When Pt₂LaSi₂ [No. 139] is calculated with r2SCAN, the average volume per atom is 18.4 Å3/atom.

We ran r2SCAN on Tl₂YBa [No. 225] (no spin) and found that its average volume per atom is 32.8 Å3/atom.

We ran r2SCAN on Ti₂Fe₃Li₅O₁₀ [No. 1] and found that its maximum atomic magnetic moment μ_max is 3.61 μ_B, its magnetisation μ_0M is 0.00 T and its E(lowest non-FM order) − E(FM) is -26 meV per magnetic atom.

When ThNi2In2 [P4/nmm] is calculated with r2SCAN, the average volume per atom is 19.9 Å3/atom.

We ran r²SCAN+U on Mn₂P₄O₁₃ [No. 14] and found that its average volume per atom is 12.3 Å3/atom.

When Ni₂KS₂ [No. 139] is calculated with r2SCAN (remark: the magnetic order is undecided), the maximum atomic magnetic moment μ_max is 1.11 μ_B, the magnetisation μ_0M is 0.36 T, the absolute DOS spin polarization at E_F is 39 % and the E(lowest non-FM order) − E(FM) is 0.0 meV per magnetic atom.

We ran r²SCAN+U on MnCaF₅ [No. 15] and found that its shear modulus μ is 26 GPa and its elastic modulus (E) is 71 GPa.

When BeCs₂O₂ [No. 14] is calculated with r2SCAN, the theoretical density is 4.59 g/cm3, the energy above the convex hull of competing phases is -22 meV/atom and the crystal binding energy relative to isolated atoms is 4.13 eV per atom.

When lithium zirconium nitride [No. 164] is calculated with HSE06, the theoretical E_g^dir is 3.54 eV and the theoretical band gap including spin-orbit coupling is 2.75 eV.

When InNdBaO₄ [No. 14] is calculated with r²SCAN+rVV10, the average volume per atom is 15.8 Å3/atom. In the lab, it shows a volume of 15.78 Å³/atom (293 K, diffraction).

When Heusler SnMnNi₂ [No. 225] is calculated with r²SCAN+DMFT at 600 K with a fixed double counting, paramagnetic, the DMFT gap in the paramagnetic phase is 0.0 eV, the largest instantaneous local magnetic moment along one axis from DMFT is 3.71 μ_B and the largest PM-state long-lived site magnetic moment along one axis calculated with DMFT is 3.57 μ_B.

We ran r2SCAN on NiZrGe [No. 62] and found that its shear modulus μ is 90 GPa and its elastic modulus (E) is 228 GPa.

When a (11-20)-oriented surface of Co₂Fe₂Ge [No. 166] is calculated with r2SCAN, the work function Φ is 4.72 eV.

We ran r2SCAN on triiron phosphide [No. 82] and found that its shear modulus μ is 73 GPa and its elastic modulus (E) is 193 GPa.

We ran GLLB-SC on Sb2Te2S [R-3m] and found that its theoretical offset of the lowest direct bandgap above the fundamental bandgap with the GLLB-SC functional is 0.00 eV.

When CdSnGeAsP [P1] is calculated with r²SCAN+rVV10, the E_f is -0.06 eV per atom.

We ran r2SCAN on V₃Ca₅O₁₂ [No. 62] (remark: the magnetic order is undecided) and found that its net spin moment is 0.05 Bohr magnetons per atom.

We ran r²SCAN+U on NaMn2O4 [Pnma] and found that its theoretical density is 4.61 g/cm3 and its energy above the convex hull of competing phases is -19 meV/atom.

When VPbF₆ [No. 2] is calculated with r2SCAN, the average volume per atom is 15.0 Å3/atom.

When ordered Cs₀.₆Li₀.₄Cl [No. 44] is calculated with r²SCAN+rVV10, the average volume per atom is 28.4 Å3/atom.

When davidlloydite (Zn₃(AsO₄)₂·4H₂O) is calculated with HSE06, the theoretical electronic band gap is 5.25 eV.

We ran r2SCAN on FeCrP [No. 62] and found that its shear modulus μ is 145 GPa and its elastic modulus (E) is 344 GPa.

When SrBaNBr [No. 166] is calculated with r²SCAN+rVV10, the theoretical density is 5.03 g/cm3, the energy above the convex hull of competing phases is 8 meV/atom and the crystal binding energy relative to isolated atoms is 4.13 eV per atom.

We ran derived from the RPA on the spins' coupling (on r²SCAN+U's orbitals) on MgV4O8 [Imm2] and found that its RPA energy of the ferromagnetic state relative to the most stable antiparallel order is 9.5 meV per magnetic atom.